Within HSE, the (001) surface of BaAuBiSe3 (space group P21/m) (9.1 Å film) is found to have a calculated minimum vertical band gap of 2.025 eV. Within optB88-vdW, an Ir3Zn7(100) slab (space group C2/m, monoclinic) (13.3 Å slab) is found to have an electronic DOS in a window of about ±0.2 eV centered on the Fermi energy of 0.322 states/eV per atom. Within HSE, the neutral Sn vacancy (V_Sn) (7-fold site) in Ni3Sn2Zr2 (space group R3m, rhombohedral) (simulation box of 28 atoms) is found to have an electronic DOS in a window of about ±0.4 eV centered on the Fermi energy of 0.292 states/eV per atom. Within HSE03, Co2Ni2Pt (space group I4/mmm, tetragonal) (remark: doubtful: the run may have ended in a false, metastable or unconverged electronic or spin state) is found to have an electronic DOS in a window of about ±0.2 eV centered on the Fermi energy of 0.593 states/eV per atom, a spin polarization near the Fermi level of -59.41 % and a largest local spin magnetic moment μ_spin of 2.086 μ_B. Br substituting for Se in Cu3AsSe4 (space group P-43m) (1 in 16) was studied in DFT-LDA (remark: doubtful: it includes the strain energy of another functional's geometry), where its substitution energy E_sub equals -0.53 eV. Within HISS, a Sn-for-Nb substitution (Sn_Nb) (site 2 of 3) in Nb7Ti (space group I4/mmm, tetragonal) (1/28 substitution) is found to have an electronic DOS in a window of about ±0.4 eV centered on the Fermi energy of 0.989 states/eV per atom. K2Ti2O5 (space group C2/m) was studied in r²SCAN, where its calculated maximum gap around the Fermi energy equals 3.802 eV and its calculated E_gap (HOMO-LUMO) equals 3.802 eV. Within r2SCAN+rVV10, an atomically thin sheet of CoC4N2H4Cl2 (space group Cmmm, orthorhombic) (1-layer) (remark: doubtful) is found to have a cleaving energy of 0.29 J/m^2. Within GGA-PBEsol, an Al4HfNi2Y(010) slab (space group Amm2, orthorhombic) (4.1 Å slab) is found to have an E_vac − EF of 4.16 eV. Within GGA-PBEsol, CGeSi4 (space group Imm2, orthorhombic) is found to have an electronic DOS in a window of about ±0.4 eV centered on the Fermi energy of 0.062 states/eV per atom. a CuS2(11-20) slab (space group R-3m, rhombohedral) (12.7 Å slab) was studied in r²SCAN, where its electronic DOS in a window of about ±0.2 eV centered on the Fermi energy equals 0.457 states/eV per atom. When undoped Lu2O7Si2 (C2/m) is measured, the optical gap is 7.15 eV (10 K, exciton peak in synchrotron VUV luminescence excitation). A Rh-for-Si substitution (Rh_Si) in Lu2O7Si2 (space group C2/m, monoclinic) (1/6 substitution) was studied in HSE03, where its calculated maximum gap around the Fermi energy equals 2.309 eV, its calculated E_gap (HOMO-LUMO) equals 2.309 eV, its net spin magnetisation per cell equals 1 μ_B and its largest local spin magnetic moment μ_spin equals 0.518 μ_B. Within r²SCAN, a Sb-for-Ge substitution (Sb_Ge) in GeMgSr (space group Pnma, orthorhombic) (1/8 substitution) is found to have a lattice parameter a of 7.819 Å, a b of 4.609 Å, a length of lattice vector c of 8.784 Å, a mean dopant-site bond length (CN = 9) of 3.232 Å and a relative change in mean atomic volume of 2.354 %. A (001)-cut slab of PSeTi (approximately 12 Å thick, indexed in the unit cell of the ordered structure) was studied in GGA-PBEsol, where its lattice parameter a equals 3.341 Å, its b equals 4.817 Å, its mean NN distance equals 2.492 Å and its geometric thickness (center to center of the outermost atoms) equals 10.97 Å. Within DFT-LDA, an Ir2Rh(001) slab (space group Immm, orthorhombic) (4.0 Å slab) (remark: doubtful: it includes the strain energy of another functional's geometry) is found to have a surface energy of 3.95 J/m^2. The neutral Ga vacancy (V_Ga) (site 1 of 4) in Ga9In2Mg (space group P4/mmm, tetragonal) (simulation box of 24 atoms) was studied in r²SCAN (remark: doubtful: it relaxed to a cell whose proportions differ from the given one's by over 8%), where its electronic DOS in a window of about ±0.4 eV centered on the Fermi energy equals 0.385 states/eV per atom. an AuPt2Zn7(11-20) slab (space group P3m1, trigonal) (6.4 Å slab) was studied in GGA-PBEsol, where its E_vac − EF equals 4.60 eV. A P-for-Mg substitution (P_Mg) in CaTi2O4-type Al2MgO4 (25% P doping) was studied in r2SCAN-L, where its net spin magnetisation per cell equals 1 μ_B and its largest local spin magnetic moment μ_spin equals 0.422 μ_B. Within MACE-MPA-0 (machine-learned potential), AgPdV2 (space group C2/m, monoclinic) is found to have a volume of 14.9 A^3/atom. a Mg5Ni(110) slab (space group P4/mmm, tetragonal) (4.4 Å slab) was studied in r2SCAN+rVV10, where its electronic DOS in a window of about ±0.2 eV centered on the Fermi energy equals 0.564 states/eV per atom. Within HSE, an AlAu2(010) slab (space group Cmc21, orthorhombic) (8.9 Å slab) is found to have an electronic DOS in a window of about ±0.2 eV centered on the Fermi energy of 0.311 states/eV per atom. Within HSE, MnNiSe3 (space group R-3) (remark: not the ground state; doubtful) is found to have a net magnetization of 0.43 Bohr magnetons per atom. An atomically thin sheet of Hf2S8SnZr (space group Pm, monoclinic) (1-layer) was studied in r2SCAN+D3(BJ), where its valence band maximum below the vacuum level equals 6.83 eV. a CuNi(10-10) slab (space group P63/mmc, hexagonal) (8.6 Å slab) was studied in DFT-LDA, where its E_vac − EF equals 5.26 eV.